DFT results

GGA-PBEsol run on TiSnSb (0 1 1) surface (Fddd) finished: work function = 4.24 eV
GGA-PBEsol run on Y2O2(O2) (C2/m), (1 1 -1)-oriented surface finished: ionization energy = 5.06 eV
r²SCAN run on CaB2C2 (1 0 1) surface (I4/mcm) finished: surface energy = 1.49 J/m2
r2SCAN+rVV10 run on InAsS (Pnma) finished: barrier to sliding = 7.31 meV/Å², barrier to sliding, at the harder gap if there are two = 7.31 meV/Å²
HSE run on elpasolite CLLB (Fm-3m) finished: calculated band gap = 5.32 eV
r²SCAN run on RbN2 (Immm) finished: net magnetic moment = 0.00 μB/atom
r2SCAN+rVV10 run on RbNaPbO3 (Cmcm) finished: density = 5.80 g/cm³, energy above competing phases = 49 meV/atom, cohesive energy = 3.67 eV/atom
derived from r2SCAN and from AFQMC on cohesion (with the RPA's size correction) run on orthorhombic beryllium silicon nitride (Pna21) finished: cohesive energy per volume by AFQMC = 0.710 eV/Å³
r²SCAN run on Y4Mg3Tl (11-20) surface (R-3m) finished: surface energy = 1.03 J/m2
r²SCAN run on Li5ScCl8 (Cmmm) finished: net magnetic moment = 0.00 μB/atom
r²SCAN run on V2O(PO4) (I41/amd) finished: shear modulus = 95.9 GPa, Young's modulus = 244 GPa
r²SCAN run on SrCaSi (Pnma) finished: formation energy = -0.55 eV/atom
r2SCAN+rVV10 run on NbNiAs (Pnma) finished: volume = 14.0 Å³/atom
GGA-PBEsol run on Zr6CoAl2 (P-62m), species: H2, start: crystal finished: energy given off on taking up H2 = 1.93 eV per molecule, mass that the first step takes up as H2 = 1.12 %
r²SCAN run on ordered Sr0.5Ca0.5Al2O4 (Imm2) finished: net magnetic moment = 0.00 μB/atom
r²SCAN run on LaTi6O12 (C2/m) (remark: the magnetic order is undecided) finished: largest atomic moment = 0.42 μB, magnetisation = 0.16 T, size of the spin polarisation at Fermi level = 92 %, lead of parallel spins over the best other order = 2 meV per magnetic atom
r²SCAN run on Na2ZnS2 (Ibam) finished: density = 2.80 g/cm³, energy above competing phases = 10 meV/atom, cohesive energy = 3.08 eV/atom
r2SCAN+rVV10 run on CaPt2In7 (I4/mmm), (103) surface finished: work function = 3.59 eV
HSE run on Cu2InAlSe4 (I-4) finished: calculated least direct gap = 1.50 eV, density = 5.19 g/cm³, energy above competing phases = 3 meV/atom
a test of r2SCAN+rVV10's magnetic order (no splitting calculated) run on CuC3N4H5S (P21/c) (remark: not an altermagnet) finished: mean altermagnetic splitting in HSE06 = 0.000 eV
r²SCAN run on La2IrGe3 (10-11) surface (P6/mmm) finished: surface energy = 1.16 J/m2
the RPA on the bulk modulus (on r2SCAN's orbitals) run on Ni4Au2Si7 (C2/m) finished: bulk modulus by the RPA = 159 GPa
r²SCAN run on NbMo5 (1 0 0) surface (Cmmm) finished: work function = 4.49 eV
G0W0 from r2SCAN run on Ag2CdSiS4 (Pmn21) finished: least direct gap by G0W0 from r2SCAN = 2.38 eV, excess of the least direct gap over the band gap by G0W0 from r2SCAN = 0.00 eV; vs experiment: band gap 2.56 eV (powder, diffuse reflectance)
r2SCAN+DMFT at 600 K with a fixed double counting run on Ni6GaSi (P4/mmm) finished: magnetic ions' share of the states at the poorer edge of the gap by DMFT, taken as 0 if there is no gap or a wide band sets it = 0.00 %
r²SCAN run on strontium gallate (C2) finished: volume = 14.6 Å³/atom; vs experiment: SrGa2O4 (P21/c): volume 14.42 Å³/atom (diffraction)
r2SCAN+U run on NiGeO2 (P21) finished: largest atomic moment = 1.54 μB, magnetisation = 0.00 T, lead of parallel spins over the best other order = -33 meV per magnetic atom
r²SCAN run on La4IrO7 (C2/m) finished: formation energy = -3.15 eV/atom
r²SCAN run on Na4WO5 (P-1) finished: formation energy = -2.18 eV/atom
r2SCAN+rVV10 run on potassium tetrathiomolybdate (2 1 0) surface (Pnma) finished: surface energy = 0.27 J/m2
r²SCAN run on CaCo2H6 (P6/mmm) finished: volume = 7.9 Å³/atom
a photovoltaic cell's simulation (drift-diffusion, with HSE06's gap and AMSET on r2SCAN's bands) run on SbSiTe3 (R-3) finished: cell efficiency under the laser at 520 nm = 10.9 %, fill factor under the laser at 520 nm = 68 %, short-circuit current per watt under the laser at 520 nm = 419 mA/W, open-circuit voltage under the laser at 520 nm = 0.38 V